Task: estimate the PBE result for ordered Ta0.75Nb0.25Ge (Pmmm, no. 47).
Answer: E_f 0.06 eV atom⁻¹

Q: What does PBE0 give for zinc-blende Si0.5Sn0.5?
A: The calculated band gap is 1.69 eV.

Q: What does PBE0 give for LiAlS2 (P3m1, no. 156)?
A: The calculated band gap is 3.26 eV.

Task: estimate the MACE-MPA-0 (machine-learned potential) result for MgAs2O6 (P4_2/mnm, no. 136).
Answer: single-crystal elastic constant C44 113.1 GPa and polycrystalline Poisson's ratio ν (Hill average) 0.236

Q: What does PBEsol give for ordered Sn1.5Si1.5N4 (Pm, no. 6) (-1.2% biaxial strain in the (010) plane)?
A: The mean atomic volume is 13.0 Å³/atom.

Q: What does MACE-MPA-0+D3(BJ) (machine-learned potential) give for Cu3NbTe2S2 (Cmm2, no. 35)?
A: The E_f is -0.39 eV atom⁻¹.

Q: What does PBEsol give for In2AuGaP4 (Pmm2, no. 25)?
A: The mean atomic volume is 22.8 Å³/atom.

Task: estimate the PBE result for FeNiB2 (I-4m2, no. 119) (-3.6% biaxial strain in the (001) plane).
Answer: net spin moment 0.32 μB/atom

Q: What does PBEsol give for Pt3Fe3Co2 (P-4m2, no. 115)?
A: The density ρ is 14.22 g/cm^3, the mean NN distance is 2.589 Å, the lattice parameter along the a axis is 3.678 Å, the cell length c is 7.513 Å and the mean distance between the platinum site and the 8 closest atoms is 2.598 Å.

Q: What does rSCAN give for Ga2AlN3 (I-4m2, no. 119)?
A: The me* is 0.23 m_0.

Task: estimate the optB88-vdW result for ordered Sn0.25Ge0.75O2 (P2, no. 3) (-2% uniaxial strain along [001]).
Answer: mean atomic volume 10.2 Å³/atom

Task: estimate the PBEsol result for RbSn2P3O12 (R-3) (-0.8% uniaxial strain along [0001]).
Answer: mean atomic volume 13.5 Å³/atom
In the lab, unstrained RbSn2P3O12 (R-3) shows a volume of 13.39 Å³/atom (293 K, diffraction).

Task: estimate the AM05 result for Hf3CN2 (C2/m, no. 12) (C2/m order with 50% unlike pairs).
Answer: D(E) averaged from about 0.4 eV below to about 0.4 eV above EF 0.255 states/eV per atom

Q: What does Stillinger-Weber (force field) give for Zn7S3Se2Te2 (Imm2, no. 44) (remark: without LO-TO splitting)?
A: The ω_max(Γ) is 449 cm^-1.

Task: estimate the PET-MAD-S 1.6 (machine-learned potential) result for HfZr2NbO8 (Pmm2, no. 25) (+3% uniaxial strain along [100]).
Answer: strain energy Es 7.947 meV/atom and axial stress under uniaxial loading (tensile positive) 7.510 GPa

Q: What does r²SCAN give for Ti2NbTa2C5 (R3m, no. 160) (at 3 GPa)?
A: The lattice parameter along the a axis is 3.119 Å, the cell length c is 38.11 Å, the density ρ is 9.474 g/cm^3, the mean NN distance is 2.196 Å, the shortest Ta nearest-neighbour distance is 2.202 Å and the first-shell Ta bond distance (max.) is 2.224 Å.

Task: estimate the r2SCANh result for Li4TaBiV2O12 (R3).
Answer: calculated lowest direct bandgap 2.688 eV

Q: What does LDA give for TaVC2 (P-6m2, no. 187) (+1% uniaxial strain along [0001])?
A: The mean atomic volume is 9.8 Å³/atom.

Q: What does LDA give for CuAl2-type CrSb2 (spins ferromagnetic) (remark: doubtful: it includes the strain energy of another functional's geometry)?
A: The E_f is 0.19 eV atom⁻¹.

Task: estimate the LDA result for ordered Ge0.75Si0.25O2 (Immm, no. 71) (-3.6% uniaxial strain along [100], other dimensions held).
Answer: directionally averaged hole effective mass (harmonic mean) 1.314 m_0, strain energy Es 23.13 meV/atom and axial stress under uniaxial loading (tensile positive) -24.66 GPa

Task: estimate the MACE-MPA-0+D3(BJ) (machine-learned potential) result for La2YLuO6 (Pm, no. 6) (-1% uniaxial strain along [001]).
Answer: strain energy Es 0.411 meV/atom and axial stress under uniaxial loading (tensile positive) -0.933 GPa

Q: What does MACE-MPA-0 (machine-learned potential) give for NbAg (P4/mmm) (on the lattice of NbRu)?
A: The single-crystal elastic constant C11 is 207.5 GPa, the single-crystal elastic constant C12 is 252.7 GPa, the single-crystal elastic constant C13 is 271.5 GPa, the single-crystal elastic constant C33 is 198.5 GPa and the single-crystal elastic constant C44 is 152.3 GPa.

Q: What does HSE03 give for CdZn2In2O6 (R3m, no. 160)?
A: The calculated band gap is 1.50 eV.

Task: estimate the PBEsol result for Mn2Co3Ni3 (P-4m2, no. 115) (+2% uniaxial strain along [001]).
Answer: net spin moment 1.21 μB/atom